Simulation summary

NiSn (P2₁3) by HSE => atomic volume 16.0 Å3/atom [measured: NiSn (P63/mmc): volume = 18.18 Å³/atom (diffraction)]
Pt₂Au (P-3m1) by r²SCAN => atomic volume 16.0 Å3/atom
VIr₃ (Pm-3m) by GGA-PBEsol => atomic volume 13.7 Å3/atom [measured: volume = 13.83 Å³/atom (diffraction)]
Ca₂RhAuN (P4/mmm) by GGA-PBEsol => atomic volume 18.4 Å3/atom
FrPtH₂ (Cmcm) by HSE => atomic volume 24.1 Å3/atom
Ag₂Au₂SnPbO₄ (C2), +1% isotropic strain within the (001) plane by GGA-PBEsol => atomic volume 16.9 Å3/atom
In₂Al₃Sb₅ (R3m) by GGA-PBEsol => atomic volume 31.2 Å3/atom
B3N2P (C222) by PET-MAD-S 1.6 (machine-learned potential) => atomic volume 7.8 Å3/atom